When Cu2Se3 (copper selenide) (Cmcm, No. 63) is calculated with r2SCAN+rVV10, the volume is 21.3 Å³ per atom.
We ran MACE-MPA-0 (machine-learned potential) on HgCdZn5O7 (R3m) and found that its volume is 13.8 Å³ per atom.
When La5ScAs6 (C2/m) is calculated with r2SCAN meta-GGA, the volume is 28.2 Å³ per atom.
We ran HSE06 hybrid DFT on AuGaS2 (gold gallium sulfide) (I-42d, No. 122) and found that its volume is 21.2 Å³ per atom.
When GeSe2 (Fdd2, No. 43) (+1.2% biaxial strain parallel to (100)) is calculated with r2SCAN meta-GGA, the volume is 30.9 Å³ per atom.
We ran r2SCAN meta-GGA on YSc2In2N5 (yttrium scandium indium nitride) (R3m, No. 160) and found that its volume is 12.6 Å³ per atom.
We ran r2SCAN+SOC on HfPtGe (hafnium platinum germanide) (Pnma, No. 62) (+1.5% biaxial strain parallel to (010)) and found that its volume is 17.0 Å³ per atom.
When LuSiO (R-3m) is calculated with MACE-MPA-0 (machine-learned potential), the volume is 16.1 Å³ per atom.
When Zr2Nb2Ge3 (zirconium niobium germanide) (C2/m, No. 12) (+2.25% biaxial strain parallel to (001)) is calculated with HSE06 hybrid DFT, the volume is 18.9 Å³ per atom.
When the Mo-Ir-Rh compound Mo6IrRh (Pm-3, No. 200) is calculated with r2SCAN+SOC, the volume is 15.3 Å³ per atom.
We ran r2SCAN+rVV10 on CSe2 (R-3c) and found that its volume is 28.8 Å³ per atom.
When W2MoS2Se2Te2 (P3m1) (-1.5% biaxial strain in the (0001) plane) is calculated with SevenNet-0+D3(BJ) (machine-learned potential), the volume is 20.4 Å³ per atom.
We ran DFT (PBEsol) on CaFeOTe (P21/m, No. 11) (+1% biaxial strain parallel to (001)) and found that its volume is 19.7 Å³ per atom.
We ran r2SCAN meta-GGA on BaAl4O7 (barium aluminum oxide) (C2/c, No. 15) (uniaxial strain ε = +1.2% along [001]) and found that its volume is 13.9 Å³ per atom.
We ran HSE06 hybrid DFT on MoNiAg2Al6 (Amm2) (at 6 GPa) and found that its volume is 14.4 Å³ per atom.
When MoFeIr2 (P4/mmm) is calculated with r2SCAN meta-GGA, the volume is 13.5 Å³ per atom.
When HfSiO4 (I41/amd, No. 141) is calculated with PET-OMAD-S (machine-learned potential), the volume is 10.7 Å³ per atom. In experiments on it, the volume is 10.73 Å³/atom (diffraction).
When CdLa2MnO6 (cadmium lanthanum manganese oxide) (R3, No. 146) (R3 ordering, 57% unlike pairs) is calculated with DFT (PBEsol), the volume is 13.0 Å³ per atom.
We ran SevenNet-0 (machine-learned potential) on the Zn-Ag compound ZnAg7 (Fm-3m, No. 225) and found that its volume is 17.7 Å³ per atom.
When MgHgZn3Se5 (Imm2) is calculated with DFT (PBEsol), the volume is 24.4 Å³ per atom.
We ran DFT (PBEsol) on CeWO4 (cerium tungsten oxide) (C2/c, No. 15) and found that its volume is 12.7 Å³ per atom.
When V3Ta5 (P4/mmm) (+1% biaxial strain in the (001) plane) is calculated with PET-OMat-S (machine-learned potential), the volume is 16.6 Å³ per atom.
We ran MACE-MPA-0 (machine-learned potential) on B2AsN (P-4m2) (remark: doubtful: it relaxed to a cell whose proportions differ from the given one's by over 8%) and found that its volume is 9.4 Å³ per atom.
When HgZnSe2 (mercury zinc selenide) (Cm, No. 8) is calculated with PET-OMAD-S (machine-learned potential), the volume is 25.4 Å³ per atom.